compound	space group	case	method	remark	result	experimental value
LiCdC₁₂	P6/mmm	-	r2SCAN	doubtful: it relaxed to a cell whose proportions differ from the given one's by over 8%	formation energy per atom -0.1 eV per atom	-
tetragonal tungsten silicide	-	(001) plane strained biaxially by -3.6%, remaining dimensions unchanged	PBE	without LO-TO splitting	maximum zone-center phonon frequency (no LO-TO splitting) 457 cm^-1	WSi2 (I4/mmm): highest zone-centre phonon 450 cm⁻¹ (film, Raman scattering)
HfZrMo2O8	C222	-	PBE	-	D(E) averaged from about 0.4 eV below to about 0.4 eV above EF 0.342 states/eV per atom; spin polarisation near the Fermi level 73.63 %; highest spin moment of any atom 1.412 μB	-
Zn6SSe5	R3	-	r2SCAN	-	bulk modulus K 67 GPa	-